Calculated properties

According to r²SCAN, Rb₅IrO₆ (C2/m) has a V/N of 18.9 Å³/atom.

At the r²SCAN level, Ce₂Fe₂O₅S₂ (I4/mmm) shows a V/N of 15.5 Å³/atom.

According to r²SCAN, Cd₂(HF₂)(PF₆)F₂ (P1̄) has a V/N of 11.1 Å³/atom.

According to r2SCAN+rVV10, C₄H₆N₆O₆ (P1̄) has a V/N of 9.1 Å³/atom. Measurements on it find a volume of 10.19 Å³/atom (296 K, diffraction).

At the r²SCAN level, Lu6Ni2Sn (Immm) shows a V/N of 23.3 Å³/atom. When it is measured, the volume is 22.88 Å³/atom (diffraction).

According to r²SCAN, KAu₅ (P6/mmm) has a V/N of 21.4 Å³/atom. When it is measured, the volume is 20.75 Å³/atom (diffraction).

According to r²SCAN, CsNbWO₆ (Imma) has a V/N of 15.6 Å³/atom.

According to r²SCAN, Y3Ni (Pnma) has a V/N of 26.7 Å³/atom.